CsMgF3 (space group Pm-3m), -1.5% [111] uniaxial strain
functional: PBE+D3(BJ)
CBM effective mass: 0.44 m_0

AgNbS3 (space group R3), R3 order with 50% unlike pairs
functional: PBEsol
average volume per atom: 19.6 A^3/atom

VNbO5 (space group Pm), +1.6% biaxial strain parallel to (001)
functional: PET-OMat-S+D3(BJ) (machine-learned potential)
E_strain: 4.897 meV per atom
mean in-plane stress σ∥ (positive = tensile): 3.725 GPa

LiBiO3 (space group R-3c)
functional: r2SCAN
lattice constant a: 5.371 Å
length of lattice vector c: 14.25 Å
mass per unit volume: 7.390 g/cm3
mean nearest-neighbour distance: 1.945 Å
smallest first-neighbour distance of lithium: 1.906 Å
longest Li bond length in the first coordination shell: 1.906 Å

NiIn3 (space group Immm)
functional: PBE
average DOS within approximately ±0.2 eV of the Fermi level: 0.442 states/eV per atom
mean Fermi speed: 8.686 10⁵ m/s

Sr2ZrNbO6 (space group P4/mmm)
functional: r²SCAN+rVV10
average volume per atom: 13.6 A^3/atom

Sc2InGaO6 (space group Cm)
functional: r2SCAN
remark: doubtful: it includes the strain energy of another functional's geometry
ΔEf: -2.79 eV per atom

Mg3Sb2P4 (space group P-43m), +1.2% biaxial strain parallel to (001)
functional: r2SCAN
average volume per atom: 25.8 A^3/atom

ordered Hf0.5Ti0.5O2 (space group I-4m2), ε = +3% along [001], all other strain components zero
functional: HSE06
calculated minimum direct band gap: 3.959 eV

wurtzite ZnTe (space group P63mc)
functional: LDA
remark: without LO-TO splitting
maximum zone-center phonon frequency (no LO-TO splitting): 198 cm⁻¹
lab value: ZnTe (F-43m): highest zone-centre phonon = 176.8 cm⁻¹ (inelastic neutron scattering at room temperature)

MgCl2, atomically thin sheet
functional: PBEsol
calculated energy gap: 6.04 eV

ScInGa2O6 (space group R3), -2.4% [1-100] uniaxial strain
functional: PBEsol
calculated energy gap: 2.82 eV